{"compound": "TiAgZn2", "space_group": "Fm-3m", "method": "HSE06", "calculated band gap [eV]": 0.00}
{"compound": "antiperovskite Sr3NSb", "experiment": "band gap = 1.15 eV (powder, diffuse reflectance)", "method": "N12", "calculated band gap [eV]": 0.00}
{"compound": "calcium sulfate", "space_group": "I4_1/amd", "method": "HSEsol", "calculated band gap [eV]": 7.94}
{"compound": "Be2Br3I", "space_group": "Cm", "system": "on the lattice of Be2Cl3I", "method": "HSE06+D3", "calculated band gap [eV]": 5.94}
{"compound": "BaMn2NAs", "space_group": "I4mm", "method": "PBEsol", "calculated band gap [eV]": 0.00}
{"compound": "ordered PtGe0.5Si0.5", "space_group": "Pmn2_1", "method": "PBEsol", "calculated band gap [eV]": 0.00}
{"compound": "Na2H2ClF3", "space_group": "Pm", "system": "+4.5% biaxial strain in the (001) plane, other dimensions held", "method": "HSE06", "calculated band gap [eV]": 6.16}
{"compound": "SrMg2Sb2O8", "space_group": "R-3", "system": "on the lattice of SrMg2P2O8", "method": "HSE06", "calculated band gap [eV]": 4.10}